Compound & Symmetry & System & Method & Unit-cell parameter a [Å] & Lattice parameter b [Å] & Cell length c [Å] & Crystallographic density Dx [g cm⁻³] & Mean nearest-neighbor separation [Å] & Smallest first-neighbour distance of carbon [Å] & lab value \\
\hline
C18H16N2O4 & P-1, triclinic & -3% (100) biaxial strain & HSE06+D3 & 5.920 & 7.736 & 8.502 & 1.451 & 1.121 & 1.081 & C18H16N2O4 (P-1): a = 5.741, b = 8.219, c = 8.838 Å (single crystal, 293 K, single-crystal X-ray diffraction, on the paper's own axes) \\